Computed values

ReAs (P213) / HSE06 hybrid DFT / theoretical smallest direct band-gap energy Eg,dir 1.69 eV / theoretical electronic band gap Eg with SOC included 0.91 eV
Zn4PS2I (I-4) / HSE06 hybrid DFT / theoretical smallest direct band-gap energy Eg,dir 2.70 eV / theoretical electronic band gap Eg with SOC included 2.64 eV / density 4.43 g/cm3 / formation energy ΔEcp relative to the most competing phases 38 meV atom⁻¹
Sr2SnO4 (Cmce) / HSE06 hybrid DFT / theoretical smallest direct band-gap energy Eg,dir 4.72 eV; vs measured: optical gap 4.6 eV (roughly, at an unstated temperature, by optical absorption)
Hg4BeSe5 (I-4) / HSEsol / theoretical smallest direct band-gap energy Eg,dir 0.57 eV / density 7.87 g/cm3 / formation energy ΔEcp relative to the most competing phases 20 meV atom⁻¹